DFT results

compound  symmetry  system  method  remark  result  expt.
Al3NP2  Imm2  at 5 GPa  DFT (PBEsol)  -  V/N 16 Å^3/atom  -
ordered Ga0.75Al0.25P0.25As0.75  R3m, #160  +2.4% (11-20) biaxial strain  DFT (PBEsol)  -  strain energy 12.14 meV/atom; avg. in-plane stress (+ = tension) 3.571 GPa  -
LaCo2PbSi  I4mm, #107  -  hybrid DFT (HSE06)  -  theoretical band gap 0.0 eV  -
ε-Ti2N  -  -1% (110) biaxial strain  DFT (PBEsol)  -  lowest optical-branch frequency at the BZ center (negative for an imaginary mode) 72.95 1/cm  -
YZrZn4  F-43m, #216  -  PET-MAD-S 1.6 (machine-learned potential)  without LO-TO splitting  highest Γ-point phonon frequency 237 1/cm  -
RbCoSe2  I-4m2, #119  -  hybrid DFT (HSE06)  -  density of electronic states g(E) within roughly 0.2 eV on either side of the Fermi level 0.398 states/eV per atom  -
2H-WS2  P63/mmc, #194  sheared by +4.5% between the [0001] and [1-100] axes  GFN1-xTB (tight binding)  doubtful: it relaxed to a cell whose proportions differ from the given one's by over 8%  lowest optical-branch frequency at the BZ center (negative for an imaginary mode) 19.65 1/cm  -
AlGa3PAsSb2  Pm  -  DFT-LDA  -  V/N 24 Å^3/atom  -
Mg2HgZn3Se6  P3m1, #156  -  DFT (r2SCAN)  -  CBM effective mass 0.13 mₑ  -
SrGeSeO6  P312  -  r2SCAN+D3(BJ)-ATM  -  V/N 12 Å^3/atom  -
Mn3Pt  R-3m, #166  -  PBEsol+DMFT  -  largest persistent d-electron local moment in the paramagnet 1.424 μ_B; maximum short-time (τ = 0) d-shell moment 2.468 μ_B; quasiparticle mass renormalisation 3.074  -
Hf2V3Mn  R-3m, #166  -  DFT (PBEsol)  without LO-TO splitting  highest Γ-point phonon frequency 328 1/cm  -
β-ZrSi  Cmcm, #63  -  PET-OMat-S (machine-learned potential)  -  lowest optical-branch frequency at the BZ center (negative for an imaginary mode) 152.0 1/cm  -
MgLaCuP2  P3m1, #156  -  PET-OMAD-S (machine-learned potential)  -  polycrystalline shear modulus in the Voigt-Reuss-Hill approximation 35.05 GPa; E_VRH 91.37 GPa; elastic stiffness c11 128.4 GPa; elastic stiffness c12 52.05 GPa; elastic stiffness c13 54.99 GPa; elastic stiffness c33 116.2 GPa  -
ordered W0.5Mo0.5Rh  Pmm2, #25  -  AM05  doubtful: it includes the strain energy of another functional's geometry  formation energy per atom -0.2 eV/atom  -
LaYAg2  P4/mmm, #123  -  DFT (PBEsol)  -  formation energy per atom -0.3 eV/atom  -
ordered Ba0.8Sr0.2Te  R-3m, #166  [0001] axis strained uniaxially by +3.6%  SevenNet-0 (machine-learned potential)  without LO-TO splitting  highest Γ-point phonon frequency 120 1/cm  -
TaGeSe2  P-6m2, #187  -  HISS  -  incompressibility 74 GPa  -
HfSn2O6  P-31m, #162  [0001] axis strained uniaxially by -1.2%  DFT (r2SCAN)  -  average transverse strain 0.344 %  -
V2IrRh5  I4/mmm, #139  -  DFT (r2SCAN)  -  D_calc 12.43 g/cc; mean NN distance 2.667 angstrom; a-axis length 5.334 angstrom; cell length c 7.592 angstrom; average distance between Ir and its 12 nearest neighbours 2.673 angstrom; average distance between Rh and its 12 nearest neighbours 2.673 angstrom  -
BS  P-3m1  on the lattice of BSe  rVV10  -  lowest optical-branch frequency at the BZ center (negative for an imaginary mode) 195.8 1/cm  -
Au2SnSb  R-3m, #166  -  hybrid DFT (HSE06)  without LO-TO splitting  highest Γ-point phonon frequency 115 1/cm  -
hexagonal CdS  -  [0001] axis strained uniaxially by -2%  hybrid DFT (HSE06)  -  theoretical band gap 2.2 eV  unstrained CdS (P63mc): band gap = 2.5 eV
Ba2YAlO5  Imma  -  DFT (r2SCAN)  -  D_calc 5.380 g/cc; mean NN distance 2.121 angstrom; a-axis length 5.998 angstrom; b-axis length 15.35 angstrom; cell length c 6.309 angstrom; mean distance between the yttrium site and the 6 closest atoms 2.246 angstrom  -
NaNCO  R3m, #160  -  PBE0  -  theoretical smallest valence-to-conduction band gap at the same k-point 6.863 eV  -
Cs3SbS3  R3m, #160  -  TASK  doubtful  orientationally averaged effective hole mass (harmonic average) 3.378 mₑ  -
Pb6SnSe7  R-3m, #166  -  DFT (PBEsol)  without LO-TO splitting  highest Γ-point phonon frequency 153 1/cm  -
ScTiB4  Immm, #71  -  DFT (PBEsol)  -  lowest optical-branch frequency at the BZ center (negative for an imaginary mode) 306.6 1/cm; electron-phonon coupling strength λ 0.220; electronic mean free path ℓ at 300 K 18.82 nm  -
TiAs  P4/nmm, #129  -  PBEsol+DMFT  -  largest persistent d-electron local moment in the paramagnet 0.189 μ_B; maximum short-time (τ = 0) d-shell moment 1.621 μ_B; quasiparticle mass renormalisation 1.223  -
A15 W  -  uniaxial [110] strain of +1%, laterally clamped  GFN1-xTB (tight binding)  without LO-TO splitting  highest Γ-point phonon frequency 374 1/cm  -
L12 PtNi3  -  -  r2SCAN+SOC  -  magnetic moment 0.7 μB/atom  saturation moment per atom = 0.38 μB (Cu3Au type (L1_2), ordered, annealed, ordered; extrapolated to 0 K)
Ti3InN  Pm-3m, #221  [001] axis strained uniaxially by +1.5%  MACE-MPA-0 (machine-learned potential)  -  strain energy 1.492 meV/atom; tension-positive uniaxial stress 2.136 GPa  -